- C40 CrSi2 [P6222]: revM11 calculated band gap 6.10 eV [observed: band gap 0.3 eV (300 K)]
- Al4S2Te3Se [P1]: WC calculated band gap 2.24 eV
- InSbS4 [P2/m]: mTASK calculated band gap 1.09 eV
- TaV3N4 [Cmm2], on the lattice of TaNb3N4: PBEsol calculated band gap 0.00 eV
- ScIrGa2 [Cmcm], at 4.5 GPa: r2SCAN+SOC calculated band gap 0.00 eV
- barium silver gold selenide BaAgAuSe2 [Cmme]: HSE06 calculated band gap 1.47 eV
- Ga3AlPAs3 [Pmm2], +1.5% uniaxial strain along [010]: r2SCAN calculated band gap 1.34 eV
- VPtS3Se [P3m1]: PBEsol+DMFT calculated band gap 0.00 eV
- sodium platinum iodide Na2PtI6 [R-3]: HSE06+D3(BJ) calculated band gap 1.62 eV
- Sc3HfCu2 intermetallic [P4/mmm]: HSE06 calculated band gap 0.00 eV
- barium lead tin oxide BaPbSnO4 [Cmcm]: HSE06 calculated band gap 3.78 eV
- Sr2Pb4Sb3As [Cm]: N12-SX calculated band gap 0.33 eV
- KClF6 [R-3], +2.25% uniaxial strain along [11-20]: HISS calculated band gap 4.87 eV
- Sn4STe3 [R-3m], on the lattice of Pb4STe3: LDA calculated band gap 0.00 eV
- HfCuAg3Zn [R3m]: PBEsol calculated band gap 0.00 eV
- TiMoSe2Te2 [P-6m2]: PBEsol+DMFT calculated band gap 0.00 eV
- ordered Hf0.5Zr0.5O2 [I41/a]: HSE06 calculated band gap 5.96 eV
- Cs2Zn2AsSb [P-6m2]: r2SCAN calculated band gap 0.00 eV
- Cd2GeSe4 [I-42m]: vdW-DF-cx calculated band gap 1.25 eV
- LiIO3 [Pmn21]: HSE06 calculated band gap 4.15 eV [observed: LiIO3 (P63): band gap 4.43 eV (experimental indirect gap at room temperature)]
- Ba2Mn2FeCoP4 [C222]: r2SCAN+rVV10 calculated band gap 0.00 eV
- lithium beryllium tin selenide Li2BeSnSe4 [I-4]: HSE06 calculated band gap 2.84 eV
- TaAgGa intermetallic [P4/nmm]: vdW-DF2 calculated band gap 0.00 eV
- Sc4In3N7 [R3m]: vdW-DF3-opt2 calculated band gap 0.77 eV